DFT results

GGA-PBEsol gives SrMgSn2Se4 in Cmmm a ΔE vs. P2/m order of -66.48 meV per atom.

PET-MAD-S 1.6 (machine-learned potential) predicts that Sr2ZnH6 in I4/mmm has a bulk modulus of 41 GPa.

HSE predicts that Sr2SiPtO6 in I4/m has an E_form of -2.2 eV/atom.

r2SCAN+rVV10 gives Sr2FeO3H in Immm a near-Fermi-level density of states (DOS, window half-width ≈ 0.2 eV) of 0.186 states/eV per atom, an electron spin polarization in an energy window around EF of 23.00 % and a largest atomic spin magnetic moment of 3.488 μB.

r²SCAN gives Na2VS2F in C2/m a total magnetic moment per atom of 0.0 μ_B/atom.

r²SCAN predicts that Tl2PbSe3 in P-1 (in the unit cell of Tl2GeSe3) has a calculated band gap Eg of 0.0 eV.

GGA-PBEsol predicts that Bi2O2Te in I4/mmm (uniaxial strain ε = +0.5% along [110]) has a volume of 20 Å3/atom.

GGA-PBEsol predicts that rock-salt InSb (remark: without LO-TO splitting) has a highest phonon wavenumber at q = 0 (without LO–TO splitting) of 108 cm⁻¹. When InSb (zincblende, F-43m) is measured, the highest zone-centre phonon is 179.6 cm⁻¹ (300 K, polarized micro-Raman).

WC gives MgCdRh8Zn4Sn2 in I4/mmm (remark: doubtful: it includes the strain energy of another functional's geometry) an E_form of -0.4 eV/atom.

HSE predicts that beta-cristobalite SiO2 in I-42d has a c lattice constant of 7.334 Å, a mass per unit volume of 2.147 g/cc, a mean nearest-neighbor separation of 1.609 Å, a minimum first-shell distance around O of 1.609 Å and a maximum first-shell bond length around oxygen of 1.609 Å. In experiments on it, a = 5.07, c = 7.17 Å (β-cristobalite). In experiments on SiO2 (phase not stated), the density is 2.65 g/cm³ (crystalline).

r2SCAN+D3(BJ) predicts that CH4N2Te in Pnma has a calculated minimum direct band gap of 3.025 eV.

DFT-LDA predicts that MoO3 in Cmcm has a volume of 12 Å3/atom. In experiments on MoO3 (Pnma), the volume is 12.69 Å³/atom (diffraction).

r2SCAN+D3(BJ) predicts that C7H6N2 in P21 (at 2 GPa) has a volume of 8 Å3/atom. In experiments on C7H6N2 (P21) at ambient pressure, the volume is 9.55 Å³/atom (110 K, diffraction).

revM11 predicts that SrZrO3 in Cmcm (at p = 7.5 GPa) has a calculated minimum direct band gap of 11.02 eV.

GGA-PBEsol predicts that Co4Fe3Ni in P-4m2 has a total magnetic moment per atom of 1.8 μ_B/atom.

SevenNet-l3i5 (machine-learned potential) predicts that HfMoNiGa5 in Pmm2 (remark: without LO-TO splitting) has a highest phonon wavenumber at q = 0 (without LO–TO splitting) of 228 cm⁻¹.

GGA-PBEsol gives HfFe5 in F-43m (under biaxial strain of -1% in the (001) plane) a volume of 12 Å3/atom.

HSE12 predicts that ZrCu4Zn in F-43m has a bulk modulus of 129 GPa.

HSE gives Sr3Pd3Ga2Sn in Cm a near-Fermi-level density of states (DOS, window half-width ≈ 0.4 eV) of 0.334 states/eV per atom.

PET-OMAD-S (machine-learned potential) gives Al5P2AsSb2 in Imm2 a volume of 24 Å3/atom.

GGA-PBEsol gives BaCuPb2 in Cmcm a mass per unit volume of 8.943 g/cc, a mean nearest-neighbor separation of 2.921 Å, a lattice parameter a of 4.859 Å, a unit-cell edge length b of 19.54 Å, a c lattice constant of 4.815 Å and an avg. 1NN shell distance (Pb site) of 2.815 Å.

HLE17 predicts that Pd4Mn5 in Immm (remark: not the ground state) has a calculated band gap Eg of 0.0 eV.

evGW0@r2SCAN predicts that Co8P8Te5Se3 in P1 (-3% biaxial (001) strain at constant perpendicular cell length) has a calculated minimum direct band gap of 1.263 eV.

mBEEF predicts that Cu4CoSn2S7 in C2 (remark: not the ground state; doubtful: it includes the strain energy of another functional's geometry) has an E_form of -0.4 eV/atom.

SevenNet-l3i5 (machine-learned potential) predicts that CsKNaP in P-3m1 has a volume of 35 Å3/atom.

HSE predicts that Ti2SnPtS8 in P3m1 has a calculated minimum direct band gap of 1.217 eV.

HSE06+D3(BJ) gives Er2CCl2 in P-3m1 an effective mass of electrons of 0.41 m_e.

GGA-PBEsol predicts that NbRu5C4 in P4/mmm has an E_form of 0.7 eV/atom.

r²SCAN gives MgTe2O5 in C2/c a harmonic mean of the directional hole effective masses of 3.475 m_e.

HSE03 predicts that Sr5S4Se in C2/m has a calculated minimum direct band gap of 3.470 eV.

r²SCAN gives AgBiSb2Te4 in Fmmm a lattice parameter a of 8.891 Å, a unit-cell edge length b of 8.911 Å, a c lattice constant of 12.32 Å, a mass per unit volume of 7.285 g/cc and a mean nearest-neighbor separation of 3.059 Å.

mBEEF gives C15 NbCr2 in Fd-3m (at p = 3 GPa) a volume of 13 Å3/atom. In experiments on NbCr2 (Fd-3m) at ambient pressure, the volume is 14.13 Å³/atom (diffraction).